Computed values

- MnCoGe in P6_3/mmc: LDA total magnetic moment per atom 0.88 Bohr magnetons per atom; vs lab value: net moment 0.927 μB/atom
- CrInF6 in R-3: LDA+U total magnetic moment per atom 0.38 Bohr magnetons per atom
- MnFe2PdPt2 in P4mm: HSEsol (remark: not the ground state) total magnetic moment per atom 2.02 Bohr magnetons per atom
- Co5Cu in P2/m, under biaxial strain of +3% in the (010) plane: GGA-PBEsol total magnetic moment per atom 1.37 Bohr magnetons per atom
- Pt2FeSi in Fmmm: GGA-PBEsol total magnetic moment per atom 0.59 Bohr magnetons per atom
- CrFe2Si3 in Cmmm: MS-B86bl total magnetic moment per atom 0.85 Bohr magnetons per atom
- CMn2 in P-3m1: HSE06 total magnetic moment per atom 1.99 Bohr magnetons per atom
- Cu2ZnTiS2Se2 in Ama2: r²SCAN total magnetic moment per atom 0.03 Bohr magnetons per atom